First-principles data

With r2SCAN+rVV10, we obtain for AlBNP (R3m) a calculated widest gap near the Fermi level of 1.017 eV and a calculated gap between filled and empty levels of 1.017 eV.
With DFT (PBEsol), we obtain for B substituting for N in pyrite-type GeN2 (Pa-3) (1 in 16) a calculated widest gap near the Fermi level of 1.317 eV and a calculated gap between filled and empty levels of 0.000 eV.
With hybrid DFT (HSE06), we obtain for an Au-on-Ni substitution in gamma-Ni2SiO4 (1-in-16 replacement) (remark: doubtful) a calculated widest gap near the Fermi level of 2.159 eV, a calculated gap between filled and empty levels of 1.074 eV, a net spin moment of the cell of 29 μB and a largest spin moment on one atom of 1.720 μB.
Calculations on a K-on-Rb substitution (9-fold site) in Rb4CdP2 (R-3m) (1-in-16 replacement) with HLE17 yield a calculated widest gap near the Fermi level of 1.464 eV and a calculated gap between filled and empty levels of 1.464 eV.
With optB88-vdW, we obtain for a Sn-on-P substitution in Ga3AlP2As2 (Fmm2) (1-in-8 replacement) a calculated widest gap near the Fermi level of 0.583 eV and a calculated gap between filled and empty levels of 0.000 eV.
With hybrid DFT (HSE06), we obtain for K4Zr5O12 (P-3m1) a calculated widest gap near the Fermi level of 4.732 eV and a calculated gap between filled and empty levels of 4.732 eV.
With r2SCAN+rVV10, we obtain for Bi substituting for Ti in MgLu2TiO6 (P21/c) (1 in 4) a calculated widest gap near the Fermi level of 2.066 eV and a calculated gap between filled and empty levels of 0.499 eV.
Calculations on a neutral Na vacancy (site 1 of 2) in Na2LiTlCl6 (R3) (supercell of 40 atoms) with hybrid DFT (HSE06) yield a calculated widest gap near the Fermi level of 3.521 eV and a net spin moment of the cell of 1 μB.
Calculations on Be4Cd11GaSe16 (I-42m) with hybrid DFT (HSE06) yield a calculated widest gap near the Fermi level of 1.793 eV and a calculated gap between filled and empty levels of 0.000 eV.
Calculations on InAl2PAs2 (P3m1) with hybrid DFT (HSE06) yield a calculated widest gap near the Fermi level of 1.648 eV and a calculated gap between filled and empty levels of 1.648 eV.
Calculations on a Co-on-Mg substitution in antifluorite Mg2C (1-in-32 replacement) with GW (G₀W₀@HSE06) yield a calculated widest gap near the Fermi level of 1.119 eV and a calculated gap between filled and empty levels of 1.119 eV.
With DFT (PBEsol), we obtain for Cs2Ag2ZrS3Se (P1) a calculated widest gap near the Fermi level of 2.059 eV and a calculated gap between filled and empty levels of 2.059 eV.
As measured, Ag2CdSiS4 (Pmn21) has a band gap of 2.56 eV (powder, diffuse reflectance). Calculations on wurtz-stannite Ag2CdSiS4 with hybrid DFT (HSE06) yield a calculated widest gap near the Fermi level of 2.236 eV and a calculated gap between filled and empty levels of 2.236 eV.
With PBE0, we obtain for 6H-Ba4Ta2O9 (P63/m) a calculated widest gap near the Fermi level of 6.342 eV and a calculated gap between filled and empty levels of 6.342 eV.
In the lab, undoped SnSe2 (P-3m1) shows a band gap of 1.03 eV. Calculations on a Te-on-Se substitution in 1T-SnSe2 (P-3m1) (1-in-18 replacement) with HSE06+D3(BJ) yield a calculated widest gap near the Fermi level of 1.137 eV and a calculated gap between filled and empty levels of 1.137 eV.
Calculations on a neutral Cd-on-P antisite (next to 1 Ag, 3 Cd and 3 La) in LaAgCdP2 (P3m1) (supercell of 30 atoms) with hybrid DFT (HSE06) yield a calculated widest gap near the Fermi level of 0.357 eV and a calculated gap between filled and empty levels of 0.000 eV.
Calculations on a Cl-on-O substitution (site 1 of 2) in Na3Ca2TaO6 (Fddd) (1-in-12 replacement) with DFT (LDA) yield a calculated widest gap near the Fermi level of 3.706 eV and a calculated gap between filled and empty levels of 0.000 eV.
Experiment gives undoped SnSe (orthorhombic GeS type, Pnma) a band gap of 0.9 eV. With hybrid DFT (HSE06), we obtain for a Hf-on-Sn substitution in rock-salt SnSe (Fm-3m) (12.5% Hf-doped) a calculated widest gap near the Fermi level of 0.233 eV and a calculated gap between filled and empty levels of 0.000 eV.
Calculations on a neutral As vacancy (site 1 of 5) in Ga2Al3As5 (Cm) (30-atom cell) with DFT (PBEsol) yield a calculated widest gap near the Fermi level of 0.463 eV and a calculated gap between filled and empty levels of 0.000 eV.
With hybrid DFT (HSE06), we obtain for the neutral O interstitial in In2GaSb3 (P21) (supercell of 24 atoms) a calculated widest gap near the Fermi level of 0.501 eV and a calculated gap between filled and empty levels of 0.501 eV.
Calculations on S substituting for P (site 4 of 5) in B6P5Sb (Cm) (1 in 10) with DFT (LDA) yield a calculated widest gap near the Fermi level of 0.320 eV and a calculated gap between filled and empty levels of 0.000 eV.
When undoped InGaZnO4 (R-3m) is measured, the band gap is 3.5 eV (single crystal). Calculations on a Sb-on-In substitution in InGaZnO4 (R3m) (1-in-4 replacement) with hybrid DFT (HSE06) yield a calculated widest gap near the Fermi level of 1.656 eV and a calculated gap between filled and empty levels of 1.656 eV.
With vdW-DF2, we obtain for a Cl-on-F substitution in Cs2CaMnF6 (Fm-3m) (1-in-18 replacement) a calculated widest gap near the Fermi level of 2.445 eV and a calculated gap between filled and empty levels of 2.445 eV.
Calculations on a neutral La vacancy in LaSeCl (Pnma) (supercell of 24 atoms) with PBE0-1/3 (remark: doubtful) yield a calculated widest gap near the Fermi level of 1.954 eV.